Calculated properties

* K₂Sn₂Se₅ in C2/c, no. 15: LDA cell volume per atom 28 Å3/atom
* tungsten triselenide (WSe₃) in Pm3̄m, no. 221: PBEsol formation energy 0.2 eV atom⁻¹
* anatase TiO2 in I41/amd, at 3 GPa: PBE unit cell dimension a 3.792 Å, cell parameter along the c axis 9.599 Å, density 3.842 g/cm³, mean NN distance 1.939 Å, mean bond length between the Ti site and its 6 nearest neighbours 1.958 Å [lab value: TiO2 (anatase, I41/amd) at ambient pressure: a = 3.793, c = 9.512 Å, density = 3.9 g/cm³ (specific gravity)]
* antifluorite sodium monosulfide: GW (G0W0 from PBE) computed energy band gap 4.1 eV
* Fe₂Co₄InSi in R3̄m, no. 166, under biaxial strain of +1% in the (0001) plane: MACE-MPA-0 (machine-learned potential) cell volume per atom 12 Å3/atom
* AlGaB₄N₆ in Pm, no. 6, -3% biaxial strain in (001), no Poisson relaxation: HSE06@PBE computed energy band gap 3.7 eV
* HfZr₂C₃ in P3̄m1, no. 164, keeping the HfTa₂C₃ lattice: LDA N(E) within ~0.2 eV of EF 0.140 states/eV per atom
* SrCaZr₂O₆ in P4/mmm, no. 123: HSE06@PBE computed smallest valence-to-conduction band gap at the same k-point 5.609 eV
* K2NiF4-type SRO214, under biaxial strain of -0.75% in the (001) plane: PBEsol N(E) within ~0.2 eV of EF 0.453 states/eV per atom, total energy per atom referenced to zero strain 1.868 meV per atom, ⟨σ∥⟩ (tension positive) -2.888 GPa
* Y₂Sc₃N₅ in R3̄m, no. 166, under uniaxial strain of -1% in the [0001] direction: PET-OMAD-S (machine-learned potential) total energy per atom referenced to zero strain 1.410 meV per atom, axial stress under uniaxial loading (tensile positive) -3.517 GPa
* NaVO2 in R-3m: PBEsol (remark: not the ground state) N(E) within ~0.2 eV of EF 0.762 states/eV per atom, average band velocity magnitude at EF 0.945 10⁵ m/s, DOS spin polarization near EF 93.40 %, maximum local spin moment 1.782 Bohr magnetons [lab value: NaVO2 (C2/m): ordered moment = 0.98 μB (powder, for V)]
* Li4SiO4 in Cmcm: rigid-ion Morse (force field) cell volume per atom 9 Å3/atom
* GaGe₁₁ in Cm, no. 8: PBEsol formation energy 0.2 eV atom⁻¹
* GaIn3Sb4 in Amm2: PBEsol bulk modulus K 44 GPa
* MgHgZn₂Te₄ in P4̄m2, no. 115, under uniaxial strain of -2.25% in the [100] direction: r²SCAN computed energy band gap 1.1 eV
* Nb₃N₂O₃ in Cmc2₁, no. 36: WC formation energy -2.0 eV atom⁻¹